orthorhombic germanium(II) telluride, (001) plane strained biaxially by +1%
functional: r2SCAN+rVV10
volume: 27 Å3/atom
observed: unstrained GeTe (Fm-3m): volume = 27.27 Å³/atom (diffraction)

LiC (space group Immm, No. 71), (001) plane strained biaxially by +1%
functional: DFT-PBE
m<sub>e</sub>*: 0.61 m₀

indium mononitride (space group F-43m, No. 216), (001) plane strained biaxially by -3%
functional: DFT-r2SCAN
volume: 15 Å3/atom
observed: unstrained InN (P63mc): volume = 15.39 Å³/atom (diffraction)

Co<sub>3</sub>CdN (space group Pm-3m, No. 221), spin-restricted
functional: DFT-PBEsol
volume: 11 Å3/atom
observed: Co3CdN (Pm-3m): volume = 11.34 Å³/atom (diffraction)